r2SCAN gives NaCrTe₂ (space group P6₃mc) a shear modulus of 25 GPa and a Young's modulus of 61 GPa. r2SCAN+U+rVV10 predicts that Mn2WO7 (space group P21/c) has a density of 6.75 g/cm³ and an energy above competing phases of 85 meV/atom. r2SCAN gives RbTiCdAs₂ (space group Cmmm) a formation energy of -0.66 eV/atom. r2SCAN gives Ta₅Mo₂C₅ (space group I4/mmm) a formation energy of -0.59 eV/atom. r2SCAN gives Co₃ZnGa₃ (space group P6₃/mmc) a largest atomic moment of 1.40 μB, a magnetisation of 0.41 T, a size of the spin polarisation at Fermi level of 24 % and a lead of parallel spins over the best other order of 57 meV per magnetic atom. r2SCAN+rVV10 gives Mg₅Be₇As₈ (space group P2₁/m) a bulk modulus of 76 GPa. HSE06 gives Mg₃IrO₆ (space group R3̄) a computed band gap of 2.00 eV. r2SCAN gives NiPt (space group Fm-3m) (no spin) a density of 14.34 g/cm³, a cohesive energy of 4.66 eV/atom and a states at Fermi level of 1.934 per eV per atom. r2SCAN predicts that BaSrCa₂Si₂ (space group Pmn2₁) has a density of 3.15 g/cm³, an energy above competing phases of 5 meV/atom and a cohesive energy of 3.42 eV/atom. r2SCAN predicts that the Mg₂NbN₃(101̄) surface (space group C2/m) has an ionization potential of 4.51 eV. the learned potential PET-MAD, at its own relaxed structure and not DFT's gives Ru₄Te₅ (space group Pm) a volume in a learned potential, at its own relaxed structure of 21.53 Å³ per atom, a formation energy in a learned potential, at its own relaxed structures of -0.144 eV per atom and an energy above rivals in a learned potential, at its own relaxed structures of 184 meV per atom. r2SCAN+DMFT at 600 K with a fixed double counting, paramagnetic gives Ni2CoS6 (space group Pbca) (double counting: fixed, bands: r2scan, kelvin: 600) a paramagnet's gap by DMFT of 0.0 eV. PBEsol gives NiPd₆InTe (space group I4/mmm) a volume of 15.7 Å³/atom. r2SCAN gives TaMo₄C (space group P4/nmm) a magnetic moment of 0.00 μB/atom. r2SCAN+rVV10 gives InHfSbS₅ (space group Cm) a volume of 24.5 Å³/atom. r2SCAN+U predicts that the SrGdMnCrO₆(100) surface (space group P2₁) has a surface energy of 1.38 J/m2. r2SCAN+rVV10 predicts that MgZnS₂ (space group I4̄2d) has a bulk modulus of 70 GPa. AFQMC on the volume (with the RPA's size correction) predicts that HgCdO₂ (space group R3̄m) has a volume by AFQMC of 16.41 Å³ per atom, a correction by AFQMC to the volume of 1.8 % and a bulk modulus by AFQMC of 81 GPa. Experiment gives HgCdO2 (C2/m) a volume of 15.04 Å³/atom (diffraction). r2SCAN gives LaCoGe2 (space group Cmcm) a shear modulus of 54 GPa and a Young's modulus of 136 GPa. DD-r2SCANH predicts that CaSO4 (space group R3m) has an excess of the least direct gap over the band gap by DD-r2SCANH of 0.00 eV. r2SCAN gives CoIn₂GaO₆ (space group Amm2) (remark: the magnetic order is undecided) a largest atomic moment of 2.55 μB and a magnetisation of 0.00 T. r2SCAN+U gives SrFe₈In₄V₂O₂₄ (space group P3̄m1) a gain of a spin spiral over the lowest collinear order of 10.9 meV per magnetic atom, a twist of the spin spiral of 360 ° per nm, a period of the spin spiral of 10 Å and an angle from collinear of the spiral's nearest spins that turn of 60 °. r2SCAN predicts that Mg₃FeInN₄ (space group P2/m) has a largest atomic moment of 3.24 μB and a magnetisation of 0.00 T. r2SCAN gives Be₂(BO₃)(NO₃) (space group Pma2) a shear modulus of 33 GPa and a Young's modulus of 89 GPa.